Computed values

| crystal | symmetry | case | method | remark | result | expt. |
|---|---|---|---|---|---|---|
| AgGaS2 | - | (110) film, about 8 Å thick (on the ordered crystal's own axes), with Se for the outermost S | DFT-PBE | - | IP 5.85 eV | - |
| Ga₅AlN₄As₂ | P3m1 | substitutional O impurity at the N site (site 2 of 4), on 1 of 12 sublattice sites | LAK | doubtful: it includes the strain energy of another functional's geometry | substitution energy -1.29 eV | - |
| NaSnP(11-20) surface | P6₃mc | d_slab = 5.9 Å | PBE0@PBE | - | conduction band minimum below the vacuum level 2.71 eV | - |
| B2 RuAl | - | - | DFT-PBE | - | volume per atom 13.5 A^3/atom | volume 13.39 Å³/atom (diffraction) |
| Al₂Ga₄P₃As₃ | P1 | neutral P antisite on the Ga site (site 2 of 4), 36-atom simulation cell, with respect to the elemental phases | DFT (LDA) | doubtful: it includes the strain energy of another functional's geometry | formation enthalpy 2.50 eV | - |
| gamma-GaSe | R3m | sheet, 4 layers | HSE06@PBE | doubtful | conduction band minimum below the vacuum level 3.82 eV | GaSe (phase not stated): electron affinity 3.35 eV |
| MgIn3 | I4/mmm | - | PBE+D3(BJ) | - | DOS within ~0.2 eV of E_F 0.432 states/eV per atom; ⟨v_F⟩ 12.46 10⁵ m/s | - |
| ordered In₀.₆₂₅Ga₀.₃₇₅N | P-4 | - | DFT-PBE | - | volume per atom 14.3 A^3/atom | - |
| ordered Hf₁.₅Ti₀.₅N | Cc | - | DFT-r2SCAN | - | DOS within ~0.4 eV of E_F 0.416 states/eV per atom | - |
| ordered Hf₀.₅Zr₀.₅C | R-3m | neutral missing Hf atom, supercell size: 28 atoms | DFT-PBE | - | average outward movement of the atoms coordinating the defect site 0.123 angstrom; maximum change in position of a host atom 0.124 angstrom | - |
| RbKRe4As4 | C2/m | (010) surface, 4.0 Å film | DFT-PBEsol | - | DOS within ~0.2 eV of E_F 0.977 states/eV per atom | - |
| In₂Ga₃BN₆ | P-6 | - | MACE-MPA-0 (machine-learned potential) | doubtful: it includes the strain energy of another functional's geometry | mixing energy relative to InB₂N₃ and InGa₂N₃ in the P63/mcm structure 78.98 meV/atom | - |